[r2SCAN meta-GGA] ZrGeSi (space group Cmcm): formation enthalpy = -0.65 eV per atom
[r2SCAN meta-GGA] Ho6WO12 (space group R-3, #148): formation enthalpy = -3.67 eV per atom
[r2SCAN+rVV10] KAcTe2 (space group P63/mmc): formation enthalpy = -1.75 eV per atom
[r2SCAN meta-GGA] Na3Mg6Al(PO4)6 (space group R-3c, #167): formation enthalpy = -2.73 eV per atom
[r2SCAN+rVV10] InSbTe2 (space group R-3m, #166): formation enthalpy = -0.20 eV per atom
[r2SCAN meta-GGA] TiNb3O6 (space group R-3, #148): formation enthalpy = -2.80 eV per atom
[r2SCAN meta-GGA] Cu3GaS4 (space group P2221): formation enthalpy = -0.50 eV per atom
[r2SCANh] BaHfTe3 (space group Pnma, #62): formation enthalpy = -1.49 eV per atom
[r2SCAN meta-GGA] Mg2TiN2F2 (space group R-3m, #166): formation enthalpy = -2.49 eV per atom
[r2SCAN meta-GGA] rock-salt ZrN (space group Fm-3m): formation enthalpy = -1.94 eV per atom [expt.: formation enthalpy -1.906 eV/atom (powder, combustion calorimetry)]
[r2SCAN meta-GGA] Tl2AlGe3SiBO12 (space group I-4, #82): formation enthalpy = -2.13 eV per atom
[GGA-PBEsol] MgNb6O16 (space group P1, #1): formation enthalpy = -2.70 eV per atom
[r2SCAN meta-GGA] KSnS2 (space group R-3m, #166): formation enthalpy = -0.82 eV per atom
[r2SCAN meta-GGA] BeTiBO4 (space group Pnma, #62): formation enthalpy = -2.75 eV per atom
[r2SCAN+rVV10] Na2PdH4 (space group I4/mmm, #139): formation enthalpy = -0.30 eV per atom
[GGA-PBEsol] Li3Hg5Bi (space group P-62m, #189): formation enthalpy = -0.27 eV per atom
[r2SCAN+rVV10] NaYCd2Te4 (space group P-3m1, #164): formation enthalpy = -1.00 eV per atom
[r2SCAN+U] MgRh2TiO6 (space group R3, #146): formation enthalpy = -2.10 eV per atom
[r2SCAN meta-GGA] HfZr5N6 (space group C2/m, #12): formation enthalpy = -1.94 eV per atom
[r2SCAN+rVV10] disodium trisulfide (Na2S3) (space group Imm2, #44): formation enthalpy = -0.80 eV per atom [expt.: Na2S3 (phase not stated): formation enthalpy -103.4 kcal/mol (298 K)]
[r2SCAN meta-GGA] beta-K2SO4-type dibarium silicate: formation enthalpy = -3.26 eV per atom [expt.: formation enthalpy -2297 kJ/mol (298 K, calorimetry)]
[r2SCAN meta-GGA] MoHS (space group Pm, #6): formation enthalpy = -0.22 eV per atom
[r2SCAN+rVV10] Sr4Ga8Ge15 (space group R3): formation enthalpy = -0.34 eV per atom
[r2SCAN meta-GGA] TaOsSb3 (space group P-4c2, #116): formation enthalpy = 0.17 eV per atom
[r2SCAN meta-GGA] Ba3Al6Ge2O16 (space group P1, #1): formation enthalpy = -2.98 eV per atom
[r2SCAN meta-GGA] Sc4Ru5In (space group R-3m, #166): formation enthalpy = -0.48 eV per atom
[r2SCAN meta-GGA] LaY3Rh3PtSbTe3 (space group Amm2, #38): formation enthalpy = -1.26 eV per atom
[r2SCAN meta-GGA] LuGG (Lu3Ga5O12) (space group Ia-3d, #230): formation enthalpy = -2.79 eV per atom
[r2SCAN meta-GGA] MgNi3O7 (space group P-1, #2): formation enthalpy = -1.16 eV per atom
[r2SCAN meta-GGA] BeZrTe (space group P-3m1, #164): formation enthalpy = -0.52 eV per atom
[r2SCAN meta-GGA] Ca2Tm5S8 (space group I4/mmm): formation enthalpy = -2.34 eV per atom
[r2SCAN meta-GGA] BaNb4O6 (space group P4/mmm, #123): formation enthalpy = -2.67 eV per atom